formula	space group	case	functional	result	expt.
Zr₃Os₃AlSi₂	P6̄2m, no. 189	-	r2SCAN meta-GGA	shear modulus G 108 GPa; modulus of elasticity 277 GPa	-
MnFeAs	P6̄2m, no. 189	-	r2SCAN meta-GGA	maximum local magnetic moment 3.74 Bohr magnetons; μ_0M_s 0.00 T; magnitude of the spin polarisation P at the Fermi energy 0.00 %; energetic preference for ferromagnetism over the lowest-lying alternative ordering -5 meV per magnetic atom	MnFeAs (Cu2Sb type, P4/nmm): ordered moment = 3.6 μB (for Mn, M(II) site, mainly Mn)
BaFe2O4	P63	-	r2SCAN, an upper bound	polar well depth 2.7 meV atom⁻¹; polarisation switching energy barrier Eb 2.7 meV atom⁻¹	-
rocksalt NiO	-	-	r2SCAN+U	shear modulus G 108 GPa; modulus of elasticity 277 GPa	shear modulus = 90.77 GPa (single crystal, 298 K), Young's modulus = 220 GPa (298 K, fully dense)
BaCoInO₄	Pc, no. 7	-	r2SCAN+U	mass per unit volume 6.27 g/cc; energy above the lowest-energy combination of other phases 61 meV atom⁻¹	-
IrAlSi	Pnma, no. 62	(100) face	r2SCAN meta-GGA	surface formation energy 0.63 J m⁻²	-
CoFe₂In₃AlO₁₀	R3m, no. 160	-	r2SCAN+U	enthalpy of formation -1.99 eV per atom	-
Hf₂VRu₃	P3̄m1, no. 164	-	r2SCAN meta-GGA	shear modulus G 97 GPa; modulus of elasticity 252 GPa	-